Calculated properties

[GGA-PBEsol] LiMnRhO4 (Imma), -2% uniaxial strain along [100]: volume = 10.0 Å³ per atom
[GGA-PBE] L12 Ni3Mn (Pm-3m): density of states within about 0.2 eV of the Fermi level = 1.060 states/eV per atom, spin polarisation near the Fermi level = 10.83 %, largest spin moment on one atom = 3.032 μB; vs measured: ordered moment 3.18 μB (powder, for Mn, ordered, W = 0.905, neutron diffraction)
[rigid-ion Morse (force field)] tetragonal MgZnO2 (P4mm), +0.75% strain applied along the [001] axis: volume = 9.3 Å³ per atom
[PET-OMat-S (machine-learned potential)] orthorhombic Mo2PtAg (Pmm2): formation energy = 0.12 eV per atom
[GGA-PBEsol] trigonal InBN2 (P3m1) (remark: doubtful): static dielectric constant = 22.9
[PBEsol+U] tetragonal HfTiZr2O8 (I-42m), (001)-plane biaxial strain: +2.25%: energy relative to the unstrained cell = 16.99 meV/atom, mean in-plane stress, positive in tension = 10.75 GPa
[PET-OMat-S (machine-learned potential)] cubic LiIn (Pm-3m): formation energy = -0.31 eV per atom
[MACE-MPA-0 (machine-learned potential)] Ag5PS4 (Cmc21): bulk modulus = 16 GPa
[TPSS] titanium nitride, -3.6% strain applied along the [111] axis: volume = 9.4 Å³ per atom; vs measured: unstrained TiN (Fm-3m): volume 9.49 Å³/atom (diffraction)
[SevenNet-0 (machine-learned potential)] trigonal GaAlN2 (P3m1), P3m1 ordered phase, 17% dissimilar pairs: volume = 11.2 Å³ per atom
[GGA-PBE] Co4AlSiO8 (F-43m), +2.4% uniaxial strain along [111], other dimensions held: magnetic moment = 0.93 μB per atom
[r²SCAN] Al2PSb (P3m1), -0.5% uniaxial strain along [11-20]: volume = 24.7 Å³ per atom
[PET-OMat-S (machine-learned potential)] orthorhombic In2Al2AsSb3 (Imm2): lowest optical phonon at the zone centre (negative if imaginary) = -112.3 cm⁻¹
[PBE+D3(BJ)] monoclinic Hf3VS8 (P2/m): formation energy = -1.47 eV per atom
[vdW-DF-cx] Bi2MnFeO6 (R3) (remark: doubtful: it includes the strain energy of another functional's geometry): formation energy = -1.49 eV per atom
[GGA-PBEsol] rhombohedral MgCdSnGeO6 (R3): density = 6.271 g/cm³, mean distance to the nearest neighbour = 1.977 Å, lattice constant a = 5.229 Å, lattice constant c = 14.22 Å, mean distance from the Cd site to its 6 nearest neighbours = 2.319 Å
[HSE06@PBE] rhombohedral GaAlO3 (R3m), (11-20)-plane biaxial strain: +0.8%: calculated smallest direct gap = 4.628 eV; vs measured: GaAlO3 (alloy, R-3c): band gap 6.45 eV (film, XPS energy-loss onset)
[PBE+U] orthorhombic iron(II) sulfate (Pnma): magnetic moment = 0.00 μB per atom
[DFT-LDA] orthorhombic TaRuIrCo (Pmmm), +1.6% strain applied along the [100] axis: volume = 13.4 Å³ per atom
[GGA-PBE] monoclinic tungsten mononitride (C2/m) (remark: doubtful: it includes the strain energy of another functional's geometry): energy relative to the P63mc structure = 88.03 meV/atom
[GGA-PBE] tetragonal Ba2AlTaSe6 (P4/mmm), pressure: 2 GPa: density of states within about 0.2 eV of the Fermi level = 0.214 states/eV per atom
[CHGNet 0.3.0 (machine-learned potential)] SrAl2Si2 (P-3m1), -1% uniaxial strain along [0001]: lowest optical phonon at the zone centre (negative if imaginary) = 79.07 cm⁻¹
[GW (G0W0@PBE)] orthorhombic bismuth niobate (Cmmm), pressure: 16 GPa: calculated smallest direct gap = 1.643 eV; vs measured: BiNbO4 (P-1) at ambient pressure: band gap 3.36 eV (powder, diffuse reflectance)
[GGA-PBEsol] tetragonal NbNO (I4_1md): volume = 12.9 Å³ per atom; vs measured: NbNO (P21/c): volume 10.65 Å³/atom (diffraction)